Calculated properties

compound  space group  case  functional  result  expt.
Zn2(BO3)Br  No. 167  -  r2SCAN  net magnetic moment 0.0 μB/atom  -
LiBaSrPt3  R3m  -  r²SCAN+rVV10  formation energy -0.8 eV/atom  -
Ba11VO13  No. 123  -  r²SCAN+U  formation energy -2.9 eV/atom  -
Fe8Rh3Al  No. 6  -  r2SCAN  largest atomic moment 3.14 μB; magnetisation 1.90 T; size of the spin polarisation at Fermi level 50 %; lead of parallel spins over the best other order 71.2 meV per magnetic atom  -
CaScSbTe  R3m  -  PBE  density 4.77 g/cm³; energy above competing phases 93 meV/atom; cohesive energy 3.99 eV/atom; states at Fermi level 0.037 per eV per atom  -
monoclinic GeAs  -  -  HSE06  calculated band gap 0.7 eV  band gap 0.8 eV (monoclinic layered, single crystal, 77 K, scanning tunnelling spectroscopy)
KGaTi2O6  No. 38  no spin  r2SCAN  calculated band gap 3.2 eV  -
KAu3Sn2  No. 15  -  r2SCAN  formation energy -0.2 eV/atom  -
K2LiNi3O8  R-3m  -  r²SCAN+U  largest atomic moment 0.16 μB; magnetisation 0.07 T; size of the spin polarisation at Fermi level 100 %; lead of parallel spins over the best other order 16 meV per magnetic atom  -
CsNaS  No. 129  -  HSEsol  net magnetic moment 0.0 μB/atom  -
Rb5Mn6F17  No. 71  -  a learned potential, Reuss's bound at 300 K, on a structure that the potential relaxed and DFT didn't  Reuss bulk modulus at 300 K by a learned potential 61.2 GPa  -
elpasolite Cs2NaYF6  Fm-3m  -  HSE06  formation energy -3.5 eV/atom  -
KAlSiS4  No. 82  -  r2SCAN  formation energy -1.2 eV/atom  -
Li2ZnGeO4  No. 121  -  HSE06  calculated band gap 4.9 eV  -
SrCaF4  No. 141  -  HSE06  calculated least direct gap 9.17 eV  -
Ac2NiMnO6  No. 164  -  r²SCAN+U fit to orders, mean field  mean-field Curie temperature by the fit to orders 462 K  -